HSE06 predicts that NaYOS (R-3m, rhombohedral) has a computed minimum direct energy gap of 4.047 eV and a directional harmonic mean hole mass ⟨1/mh*⟩⁻¹ of 1.802 m_0.
r²SCAN0 gives InGaZnO4 (indium gallium zinc oxide) (R3m, rhombohedral) (applied [0001]–[11-20] shear of +4.5%) a computed minimum direct energy gap of 3.988 eV. Experiment gives unstrained InGaZnO4 (R-3m) a band gap of 3.27 eV (powder, optical gap).
HISS gives CuYS2 (Pnma) a computed minimum direct energy gap of 2.693 eV.
DD-RSH-CAM gives CrF6 (chromium(VI) fluoride) (R-3, rhombohedral) (2 GPa) a computed minimum direct energy gap of 5.241 eV.
evGW@r²SCAN predicts that PtKO6I (P312, trigonal) has a computed minimum direct energy gap of 5.183 eV.
HSEsol gives PtZrTiS6 (P3m1, trigonal) a computed minimum direct energy gap of 0.902 eV.
HSE06 predicts that MgBaAsCl (P4/nmm, tetragonal) has a computed minimum direct energy gap of 2.288 eV, a directional harmonic mean hole mass ⟨1/mh*⟩⁻¹ of 1.022 m_0, a Hill-averaged shear modulus GH of 20.07 GPa, a Hill Young's modulus EH of 50.87 GPa, an elastic constant C11 of 72.90 GPa and an elastic constant C12 of 19.66 GPa.
HSE06 gives AlZn2NO2 (Cmc2_1, orthorhombic) a computed minimum direct energy gap of 3.273 eV and a directional harmonic mean hole mass ⟨1/mh*⟩⁻¹ of 1.012 m_0.
HSE06 gives Mg2CaNSb (P4/mmm, tetragonal) a computed minimum direct energy gap of 0.665 eV.
WC predicts that Co2ZrHfAs2 (P-4m2, tetragonal) has a computed minimum direct energy gap of 1.471 eV.
WC gives Zn2MgO3 (P3m1, trigonal) (5 GPa) a computed minimum direct energy gap of 1.264 eV. Measurements on Zn2MgO3 (alloy, P63mc) find a band gap of 3.99 eV (film, optical transmission).
HSE12s gives AlSe (R3m) a computed minimum direct energy gap of 3.036 eV.
M11 gives Li2CaMgBr4Cl2 (P1) (-2% uniaxial strain along [010]) a computed minimum direct energy gap of 10.75 eV.
HSE06 gives BiSrBS4 (C2/m, monoclinic) (biaxially strained by +2.4% in the (100) plane) a computed minimum direct energy gap of 2.773 eV.
LDA predicts that Ga2Al4P3Bi3 (P-4m2) (on the lattice of Ga2Al4P3Sb3) (remark: doubtful: the gap is so narrow that the bands may be crossed or inverted) has a computed minimum direct energy gap of 0.048 eV.
r²SCANh gives Ca6Se3O2 (C2/m) a computed minimum direct energy gap of 1.100 eV.